Q: What does DFT (PBEsol) give for CCa₆O₂Si in Fm3̄m (remark: doubtful)?
A: The VRH shear modulus G is 55.44 GPa, the E_VRH is 131.3 GPa, the Poisson's ratio (Voigt–Reuss–Hill average) is 0.184, the polycrystalline P-wave velocity is 7.284 km s⁻¹, the transverse wave speed c_T in a polycrystalline solid is 4.530 km s⁻¹ and the Θ_D (elastic) is 555.0 K.

Task: estimate the DFT (PBE) result for the (100) Al₃Sn surface in I4/mmm (10.6 Å film).
Answer: workfunction 3.95 eV

Q: What does PBE+D3 give for the point defect v_Cu× (site 1 of 2) in Cu₂PbS₄Zn in I4̄ (32-atom cell, from the pure elements) (remark: doubtful: it includes the strain energy of another functional's geometry)?
A: The defect formation energy is 1.18 eV.

Q: What does r2SCAN meta-GGA give for Zn substituting for Ni in CoNiAl3 in R3m (25% Zn)?
A: The density of electronic states g(E) within roughly 0.4 eV on either side of the Fermi level is 0.537 states/eV per atom, the spin polarization P close to the Fermi level is -26.45 %, the cell spin magnetic moment is 6.168 μB and the maximum local spin moment is 1.730 μB.

Task: estimate the PBE+D3(BJ) result for a two-dimensional structure of BiSbTe₃ in P2/m (2 layers).
Answer: ionisation energy 4.81 eV

Task: estimate the DFT (PBE) result for the point defect Sn_Al (10-fold site) in Al₄CuPt in R3̄m (1 in 16).
Answer: density of electronic states g(E) within roughly 0.4 eV on either side of the Fermi level 0.335 states/eV per atom

Task: estimate the revPBE result for hexagonal close-packed aluminium.
Answer: atomic volume 16.6 Å³/atom
In the lab, Al (Fm-3m) shows a volume of 16.41 Å³/atom (diffraction).

Task: estimate the revTPSS result for FePdSi₄ in R3̄m.
Answer: density of electronic states g(E) within roughly 0.4 eV on either side of the Fermi level 0.353 states/eV per atom

Q: What does DFT (PBEsol) give for the point defect Fᵢ× in FTa₂ in Fmmm (36-atom cell)?
A: The density of electronic states g(E) within roughly 0.4 eV on either side of the Fermi level is 0.635 states/eV per atom.

Task: estimate the r2SCAN meta-GGA result for the point defect Fe_Cu in Al₇CuLa₂ in P4mm (1 in 4).
Answer: density of electronic states g(E) within roughly 0.4 eV on either side of the Fermi level 0.346 states/eV per atom

Q: What does rev-vdW-DF2 give for a (010)-cut slab of hafnium zirconate (about 10 Å thick (on the ordered crystal's own axes))?
A: The ionisation energy is 7.31 eV.

Task: estimate the PBEsol+D3(BJ) result for the (11-20) surface of In2NAs in P3m1 (7.7 Å film) (remark: doubtful: it includes the strain energy of another functional's geometry).
Answer: surface energy γ 0.57 J/m²

Q: What does MACE-MPA-0 (machine-learned potential) give for the point defect C_N (next to 1 Hf, 1 Ti and 4 Zr) in HfN₅Ti₂Zr₂ in Cm (1 in 15)?
A: The energy of substitution is 1.35 eV.

Task: estimate the RPBE+D3 result for the (110) lithium zinc nitride surface in F4̄3m (10.4 Å film).
Answer: electron affinity (EA) 3.03 eV

Q: What does DFT (PBE) give for the (110) GePb surface in F4̄3m (11.4 Å film)?
A: The surface energy γ is 0.51 J/m².

Q: What does SevenNet-0 (machine-learned potential) give for In₄MgS₈Zn in F4̄3m?
A: The atomic volume is 22.6 Å³/atom.

Task: estimate the r2SCANh result for Zn substituting for Al in calcite-type AlBO3 in R-3c (1 in 8).
Answer: calculated widest gap in the density of states around E_F 7.433 eV, calculated HOMO-LUMO gap 0.000 eV, cell spin magnetic moment 1 μB and maximum local spin moment 0.074 μB

Task: estimate the DFT (PBE) result for the (100) surface of WP2 in C2/m (3.7 Å film).
Answer: avg. NN distance r_NN 2.438 Å, z_max − z_min of the slab's atomic positions 1.939 Å and minimum nearest-neighbour distance 2.434 Å

Task: estimate the DFT (PBE) result for the (112̄0) carborundum surface in P6₃/mmc (5.7 Å film) (remark: doubtful: it includes the strain energy of another functional's geometry).
Answer: surface energy γ 1.38 J/m²
Experimentally, SiC (hexagonal, P63mc) has a mean surface energy of 3 J/m².

Task: estimate the PW91 result for the point defect Ag_Cd in cadmium indium selenide in P4̄2m (1 in 4) (remark: doubtful: it includes the strain energy of another functional's geometry).
Answer: energy of substitution 1.87 eV

Q: What does DFT (PBEsol) give for the point defect Mgᵢ× in AlGaMgSe₄ in I4̄ (35-atom cell, from the pure elements)?
A: The defect formation energy is 1.22 eV.

Task: estimate the DFT-LDA result for the point defect v_O× (site 3 of 4) in CdCuMg₄O₆ in P2/m (24-atom cell, from the pure elements).
Answer: defect formation energy 5.82 eV

Q: What does revPBE give for the (110) surface of Ba2InBi in Amm2 (3.6 Å film) (remark: doubtful: it includes the strain energy of another functional's geometry)?
A: The surface energy γ is 0.32 J/m².

Task: estimate the PET-OMAD-S (machine-learned potential) result for In substituting for Ge in Cu3Ge in P-6m2 (1 in 9).
Answer: energy of substitution 0.52 eV